Simulation summary

compound  space group  case  experiment  theory  remark  highest zone-center phonon frequency [cm-1]
GeO4Sn  No. 65  (001) biaxial strain, ε = +2%  -  DFT (PBEsol)  without LO-TO splitting  738
cubic F2Sr  No. 225  (110) biaxial strain, ε = +2%  unstrained F2Sr (fluorite, Fm-3m): highest zone-centre phonon 383 cm⁻¹ (300 K)  PET-OMat-S (machine-learned potential)  without LO-TO splitting  268
BiNbO6Pb2  No. 123  -  -  SevenNet-0 (machine-learned potential)  without LO-TO splitting  725
GeSi2Sn  No. 25  shear strain of +4.5% between the [100] and [001] directions  -  DFT (PBEsol)  without LO-TO splitting  449
CuAu-ordered InGaSb2  P-4m2  -0.5% biaxial strain in the (001) plane  -  PBE+D3(BJ)  without LO-TO splitting  203
orthorhombic CaCl2  No. 58  -  -  DFT (PBEsol)  without LO-TO splitting  248
NiSi  No. 59  ε_[001] = -1.5%, uniaxial  NiSi (Pnma): highest zone-centre phonon 398 cm⁻¹ (film, Raman scattering at room temperature)  DFT (r2SCAN)  without LO-TO splitting  447
C4Cr3Ta3  No. 156  -  -  MACE-MPA-0 (machine-learned potential)  without LO-TO splitting  668
AgSn2As2  R-3m  -  -  DFT-LDA  without LO-TO splitting  167
AlNW2  No. 194  -  -  PET-OMat-S (machine-learned potential)  without LO-TO splitting  577
Si2N2O  Cmc21  +2% uniaxial strain along [100], other dimensions held  -  DFT-LDA  without LO-TO splitting  1046
Cs2CdHgH6  Fm-3m  -  -  PET-MAD-S 1.6 (machine-learned potential)  without LO-TO splitting  948
CMo  No. 216  -  -  DFT (PBEsol)  without LO-TO splitting  579
Ga3InS3Se  No. 156  ε_[0001] = -1%, uniaxial  -  PBE+D3(BJ)  without LO-TO splitting  336
KO6ScZr2  No. 25  -  -  MACE-MPA-0 (machine-learned potential)  without LO-TO splitting  748
Pb2HfZrO6  P4/mmm  at 16 GPa  -  MACE-MPA-0 (machine-learned potential)  without LO-TO splitting  847
hexagonal CW  No. 187  shear strain of +3.6% between the [1-100] and [11-20] directions  -  DFT (r2SCAN)  without LO-TO splitting  629
CdSSeZn  No. 156  -  -  DFT (PBE)  without LO-TO splitting  264
CaMgP4Zr2  No. 123  -  -  MACE-MPA-0 (machine-learned potential)  without LO-TO splitting  369
Hg3S3Se2TeZn3  No. 157  -  -  Stillinger-Weber (force field)  without LO-TO splitting  406
MgSe2Zn  No. 156  -  -  DFT (PBEsol)  without LO-TO splitting  292
Cd2S2SeZn  No. 119  +1% (001) biaxial strain, out-of-plane dimension fixed  -  DFT-LDA  without LO-TO splitting  300
high quartz (O2Si)  -  (0001) biaxial strain, ε = +0.8%  unstrained O2Si (P42/mnm): highest zone-centre phonon 966.2 cm⁻¹ (Raman)  Vashishta (force field)  without LO-TO splitting  582
InN2Sc  No. 156  -  -  DFT (PBEsol)  without LO-TO splitting  560
GeHf2O8Si  No. 12  -  -  SevenNet-0 (machine-learned potential)  without LO-TO splitting  804
CdMgTe2  No. 156  (0001) biaxial strain, ε = -0.8%  -  DFT (PBEsol)  without LO-TO splitting  249
As2Te3  No. 12  ε_[100] = +1.6%, uniaxial  unstrained As2Te3 (alpha, monoclinic, C2/m): highest zone-centre phonon 200 cm⁻¹ (powder, 300 K, Raman spectroscopy)  PET-OMat-S+D3(BJ) (machine-learned potential)  without LO-TO splitting  198
AlAuMg  No. 216  at the lattice parameters of LuAuAl  -  MACE-MPA-0 (machine-learned potential)  without LO-TO splitting  188
LiNb2RbS6  No. 155  -  -  MACE-MPA-0 (machine-learned potential)  without LO-TO splitting  390
OZn  -  ε_[11-20] = -0.75%, uniaxial  unstrained OZn (P63mc): highest zone-centre phonon 551.7 cm⁻¹ (single crystal, 10 K, inelastic neutron scattering)  Tersoff (force field)  without LO-TO splitting  674
HfPdSiW  No. 47  -  -  DFT (PBE)  without LO-TO splitting  266
TiCrC2  P4/mmm  -  -  DFT (PBE)  not the ground state; without LO-TO splitting  707